Computed values

1. Bi₆Cu₃S₁₀I (No. 62): PBE0 formation enthalpy -0.4 eV/atom
2. zinc blende GaAs: PBE+D3 formation enthalpy -0.3 eV/atom; vs lab value: formation enthalpy -17.7 kcal/mol (298 K)
3. RbPb₂Cl₅ (rubidium lead chloride) (No. 14): optB86b-vdW formation enthalpy -1.6 eV/atom
4. hexagonal CrSi₂: SCAN formation enthalpy -0.2 eV/atom; vs lab value: formation enthalpy -80 kJ/mol (298 K)
5. C15 ScNi₂: r2SCANh formation enthalpy -0.5 eV/atom; vs lab value: formation enthalpy -129 kJ/mol (give or take 0.024, by direct synthesis calorimetry)
6. Fe2Ge3 (P-4c2): DFT-LDA formation enthalpy -0.2 eV/atom
7. orthorhombic PbHfO₃ (No. 55): r2SCANh formation enthalpy -2.8 eV/atom
8. full-Heusler Co₂TiGa: PET-OMat (a learned potential that was trained on PBE), at its own relaxed structure and not DFT's formation enthalpy -0.5 eV/atom; vs lab value: formation enthalpy -216.8 kJ/mol (powder, 298 K, high-temperature direct synthesis calorimetry)